First-principles data

- alpha-GeTe (space group R3m): HSE (remark: without LO-TO splitting) ω_max(Γ) 156 1/cm [expt.: highest zone-centre phonon = 127 cm⁻¹ (rhombohedral ferroelectric, Raman scattering)]
- Sn2CGe (space group P-4m2): PET-OMat-S (machine-learned potential) (remark: without LO-TO splitting) ω_max(Γ) 466 1/cm
- Ni2BaGe2O7 (space group #139): r²SCAN (remark: not the ground state; without LO-TO splitting) ω_max(Γ) 691 1/cm
- AgKO (space group #129): HSE (remark: without LO-TO splitting) ω_max(Γ) 333 1/cm
- AlGa3In2Sb6 (space group #25): GGA-PBEsol (remark: without LO-TO splitting) ω_max(Γ) 314 1/cm
- LaScPt2Zn (space group I-4m2), -1.5% biaxial strain in the (001) plane: HSEsol (remark: without LO-TO splitting) ω_max(Γ) 255 1/cm
- In4NAs3 (space group #156): r²SCAN (remark: without LO-TO splitting) ω_max(Γ) 501 1/cm
- Pb4CdS3Se2 (space group I4mm), +1.5% biaxial strain in the (110) plane: GGA-PBEsol (remark: without LO-TO splitting) ω_max(Γ) 203 1/cm